First-principles data

When ilmenite-type MnGeO3 (space group R-3) (-1% [0001] uniaxial strain) is calculated with rigid-ion Morse (force field), the volume is 10 A^3/atom. In the lab, unstrained MnGeO3 (Pbca) shows a volume of 12.07 Å³/atom (diffraction).
We ran GW (G0W0@PBE) on cubic SrTiO3 (space group Pm-3m) (+1% equibiaxial strain in (110)) and found that its calculated direct gap E_g,dir is 3.456 eV. Experimentally, unstrained SrTiO3 (cubic perovskite, Pm-3m) has a smallest direct gap of 3.75 eV (Γ-Γ).
We ran SCAN on beta-CoAl and found that its density of electronic states g(E) within roughly 0.2 eV on either side of the Fermi level is 0.379 states/eV per atom and its average electron speed at the Fermi level is 3.017 10⁵ m/s.
When SnO2 (space group P3121) (+0.5% equibiaxial strain in (10-10)) is calculated with PBE, the lattice parameter c is 6.416 Å, the calculated density is 4.498 g/cc, the average nearest-neighbor distance is 1.968 Å, the shortest bond length from O to its first coordination sphere is 1.968 Å, the longest O–X distance (X = first-shell neighbor) is 1.976 Å and the strain perpendicular to the (10-10) plane is -0.465 %. In experiments on unstrained SnO2 (phase not stated), the density is 6950 kg/m³ (tetragonal).
We ran PBE on β-Si3N4 (+1.6% [0001] uniaxial strain) and found that its calculated bandgap is 3.9 eV. When unstrained Si3N4 (amorphous) is measured, the band gap is 5.0 eV (stoichiometric).
When zincblende CdS (+2% [001] uniaxial strain, lateral dimensions fixed) is calculated with PBEsol, the average nearest-neighbor distance is 2.543 Å, the shortest bond length from Cd to its first coordination sphere is 2.543 Å and the longest Cd–X distance (X = first-shell neighbor) is 2.543 Å.
When Ba2ZnN2 (space group I4/mmm) (-2% equibiaxial strain in (100)) is calculated with PBEsol, the volume is 21 A^3/atom. Experiment gives unstrained Ba2ZnN2 (I4/mmm) a volume of 22.51 Å³/atom (diffraction).
We ran PBE on CuMn2BiTe4 (space group Cm) (+4.5% biaxial strain in the (010) plane) and found that its net magnetic moment μ is 1.2 μB per atom.
We ran PBE on orthorhombic perovskite ScAlO3 (-2.4% equibiaxial strain in (001)) and found that its calculated bandgap is 4.6 eV.
We ran PBEsol on BaMg2Sb2 (space group Cmc21) and found that its calculated density is 4.703 g/cc, its average nearest-neighbor distance is 2.972 Å, its cell parameter a is 4.575 Å, its cell parameter along the b axis is 18.71 Å, its lattice parameter c is 7.086 Å and its average distance from the Mg site to its first coordination shell is 3.201 Å. In experiments on BaMg2Sb2 (Al2CaSi2 type, P-3m1), the density is 4.47 g/cm³ (X-ray density).
We ran optB88-vdW on cubic BaSnO3 (space group Pm-3m) and found that its arithmetic mean of the Voigt and Reuss shear moduli is 91.64 GPa, its E_VRH is 217.8 GPa, its elastic tensor component C11 is 228.8 GPa, its elastic tensor component C12 is 60.27 GPa, its elastic tensor component C44 is 96.92 GPa and its Poisson's ratio (Voigt–Reuss–Hill average) is 0.188. In the lab, BaSnO3 (Pm-3m) shows a shear modulus of 99.9 GPa (cubic, ceramic), a Young's modulus of 244 GPa (cubic, ceramic, 298 K, about 95% dense) and a Poisson's ratio of 0.221 (polycrystal, 95% dense, ultrasonic pulse-echo).
When ThB12 (space group Fm-3m) (+1.2% equibiaxial strain in (111)) is calculated with PBEsol, the volume is 8 A^3/atom.
When Ba2SeS (space group P4/mmm) is calculated with r²SCAN, the lowest Γ-point phonon frequency excluding acoustic modes (imaginary reported as negative) is 58.25 1/cm.
When CaIn2Si2 (space group P4mm) (+1.5% [001] uniaxial strain) is calculated with PBEsol, the energy relative to the unstrained structure is 0.835 meV/atom and the uniaxial stress σ (positive in tension) is 0.828 GPa.
We ran r²SCAN on PdNiGe2 (space group Pmc21) and found that its density of electronic states g(E) within roughly 0.2 eV on either side of the Fermi level is 0.268 states/eV per atom.
We ran PBE on baddeleyite (ZrO2) (-0.8% equibiaxial strain in (100)) and found that its electron band mass is 2.09 m0.
We ran LAK on Sc3AlN4 (space group R-3m) (-0.5% [11-20] uniaxial strain) (remark: doubtful) and found that its electron band mass is 0.34 m0.
We ran PBE on Zr2HfN3 (space group Immm) and found that its density of electronic states g(E) within roughly 0.2 eV on either side of the Fermi level is 0.314 states/eV per atom.
When AgCuPdIn (space group F-43m) is calculated with LDA (remark: doubtful: it includes the strain energy of another functional's geometry), the formation enthalpy is -0.2 eV per atom.
When SiGe (space group R-3m) (-2% [11-20] uniaxial strain) is calculated with PBEsol, the volume is 21 A^3/atom.
When W5Te8 (space group P-3m1) is calculated with PBE, the density of electronic states g(E) within roughly 0.4 eV on either side of the Fermi level is 0.725 states/eV per atom.
When rocksalt VC is calculated with PET-OMat-S (machine-learned potential), the volume is 9 A^3/atom. Experimentally, it has a volume of 9.14 Å³/atom (diffraction).
We ran r²SCAN on HfTiRu2O8 (space group P2/m) (+1.2% [100] uniaxial strain) and found that its longest Ti–X distance (X = first-shell neighbor) is 1.994 Å and its mean ε_trans is -0.477 %.
When MnPtAgSn (space group F-43m) is calculated with PW91, the density of electronic states g(E) within roughly 0.2 eV on either side of the Fermi level is 0.378 states/eV per atom, the average electron speed at the Fermi level is 6.279 10⁵ m/s, the spin polarization near the Fermi level is -7.28 % and the maximum atom-resolved spin moment is 3.821 Bohr magnetons.
We ran MACE-MPA-0 (machine-learned potential) on La2PtTiS6 (space group Fm-3m) (remark: without LO-TO splitting) and found that its highest-frequency Γ mode without LO–TO splitting is 427 1/cm.
We ran r²SCAN on Ti3Al (space group P63/mmc) (+1.2% shear strain between [0001] and [1-100]) and found that its energy relative to the unstrained structure is 0.502 meV/atom and its σ_shear is 0.827 GPa.
We ran PBEsol on Sc2TaVO8 (space group I-4) and found that its volume is 11 A^3/atom.
We ran HSE06 on CaPb2Zr3O9 (space group P4mm) (-1% equibiaxial strain in (001)) and found that its calculated bandgap is 3.7 eV.
We ran PBEsol on NaAgClBr (space group R3m) (+0.75% equibiaxial strain in (0001)) and found that its energy relative to the unstrained structure is 0.272 meV/atom and its mean in-plane normal stress in the tension-positive convention is 0.316 GPa.
When RhNiAl2 (space group P4/mmm) (-2.4% equibiaxial strain in (001)) is calculated with PET-OMat-S (machine-learned potential), the lowest Γ-point phonon frequency excluding acoustic modes (imaginary reported as negative) is 145.5 1/cm.
When Cd2AsI (space group R3m) is calculated with PBE, the compression modulus is 15 GPa.
When BaCaZr2O6 (space group P4/mmm) (at 2 GPa) is calculated with PBE, the cell parameter a is 4.158 Å, the lattice parameter c is 8.312 Å, the calculated density is 5.267 g/cc, the average nearest-neighbor distance is 2.235 Å, the shortest bond length from O to its first coordination sphere is 2.030 Å and the longest O–X distance (X = first-shell neighbor) is 2.125 Å.